{"formula": "γ-Sn3N4", "xc": "PBE+D3", "calculated band-gap energy [eV]": 0.00, "measured": "band gap 1.6 eV (powder, soft X-ray absorption and emission spectroscopy)"}
{"formula": "Li2MnV3O8", "sg": "R3m", "case": "at 2 GPa, started as R3m", "xc": "AM05", "calculated band-gap energy [eV]": 0.17}
{"formula": "AgNiAsCl", "sg": "R3m, No. 160", "case": "(0001) biaxial strain, ε = +0.8%", "xc": "PBEsol", "calculated band-gap energy [eV]": 0.00}
{"formula": "ordered Zr0.5Ti0.5O2", "sg": "I-4m2, No. 119", "case": "(001) biaxial strain, ε = +1%", "xc": "PBEsol", "calculated band-gap energy [eV]": 2.14, "measured": "unstrained Zr0.5Ti0.5O2 (alloy, Pbcn): band gap 3.65 eV (diffuse reflectance at room temperature)"}
{"formula": "tetradymite-type Sb2SeTe2", "case": "(0001) biaxial strain, ε = -0.75%", "xc": "HSE06", "remark": "doubtful: the step to a band edge, which was taken from another method's bands, may not hold here", "calculated band-gap energy [eV]": 0.00, "measured": "unstrained Sb2SeTe2 (R-3m): band gap 0.34 eV (296 K, optical transmission)"}
{"formula": "ordered Sc0.5In0.5N", "sg": "R-3m, No. 166", "xc": "WC", "calculated band-gap energy [eV]": 1.81}
{"formula": "Li4HfCO6", "sg": "C2, No. 5", "xc": "WC", "calculated band-gap energy [eV]": 4.39}
{"formula": "Sn5Ge3O8", "sg": "Cm", "case": "at 1 GPa", "xc": "HSE06@PBE", "calculated band-gap energy [eV]": 2.09}